Simulation summary

Task: estimate the DFT-r2SCAN result for ordered In0.75Ga0.25N (Cc).
Answer: volume 14 Å³ per atom

Task: estimate the PET-MAD-S 1.6 (machine-learned potential) result for β-GaAlO3 (C2/m) (+2.4% biaxial strain in the (010) plane).
Answer: volume 10 Å³ per atom

Q: What does DFT-PBE give for ordered NbW0.5Mo1.5 (Cmm2) (under biaxial strain of -2% in the (001) plane)?
A: The volume is 16 Å³ per atom.

Q: What does MACE-MPA-0+D3(BJ) (machine-learned potential) give for ferroelectric orthorhombic HfO2?
A: The volume is 11 Å³ per atom.
In the lab, HfO2 (P21/c) shows a volume of 11.53 Å³/atom (diffraction).

Task: estimate the DFT-PBE result for Pt3 Ru1 Si4 Zr4 (Pm).
Answer: volume 16 Å³ per atom

Q: What does r2SCAN+rVV10 give for Ti2Ru4PtAl3 (R3m) (-1.5% uniaxial strain along [0001])?
A: The volume is 14 Å³ per atom.

Q: What does DFT-PBEsol give for Ga1 N8 Sc1 Y6 (C2/m) (uniaxial [010] strain of +1.5%)?
A: The volume is 13 Å³ per atom.

Task: estimate the PBE+D3(BJ) result for Mo1 Se2 Te2 W1 (P-6m2) (under biaxial strain of -0.75% in the (0001) plane).
Answer: volume 22 Å³ per atom

Task: estimate the DFT-PBEsol result for KYCuO3 (Imm2).
Answer: volume 13 Å³ per atom

Q: What does SevenNet-0+D3(BJ) (machine-learned potential) give for Cu1 In1 P2 Se6 (P-31c) (under biaxial strain of -0.75% in the (0001) plane)?
A: The volume is 22 Å³ per atom.

Task: estimate the rev-vdW-DF2 result for K1 Li1 Te1 (P4/nmm).
Answer: volume 29 Å³ per atom
As measured, K1 Li1 Te1 (P4/nmm) has a volume of 30.12 Å³/atom (diffraction).

Q: What does DFT-PBEsol give for Nb1 Si2 V1 (R-3m)?
A: The volume is 15 Å³ per atom.

Task: estimate the PBEsol+D3 result for wurtzite GaAs (P63mc).
Answer: volume 23 Å³ per atom
Experimentally, GaAs (F-43m) has a volume of 22.59 Å³/atom (diffraction).

Q: What does DFT-r2SCAN give for IrSb3 (Im-3) (-2.4% uniaxial strain along [111])?
A: The volume is 25 Å³ per atom.
When unstrained IrSb3 (Im-3) is measured, the volume is 24.73 Å³/atom (diffraction).

Q: What does MACE-MPA-0 (machine-learned potential) give for B2 N3 Sc1 (Cm)?
A: The volume is 11 Å³ per atom.

Q: What does r2SCAN+rVV10 give for Mg1 Mn1 (Pm-3m) (remark: not the ground state)?
A: The volume is 18 Å³ per atom.